First-principles data

At the vdW-DF level, Zr₂Hf₃S₁₀ [#164] shows a mean electron effective mass of 0.70 electron masses.
According to MACE-MPA-0 (machine-learned potential), wurtzite CdTe has a volume of 37 Å³ per atom. In experiments on CdTe (F-43m), the volume is 34.01 Å³/atom (diffraction).
According to PET-OMat-S+D3(BJ) (machine-learned potential), Nb₂TaK₃O₉ [#65] (uniaxially strained by -0.5% along [010]) has an energy relative to the unstrained cell of 0.260 meV/atom and a uniaxial stress, positive in tension of -1.289 GPa.
According to PET-OMat-S+D3(BJ) (machine-learned potential), V₃In₃N₈ [#174] has a formation energy of -0.2 eV per atom.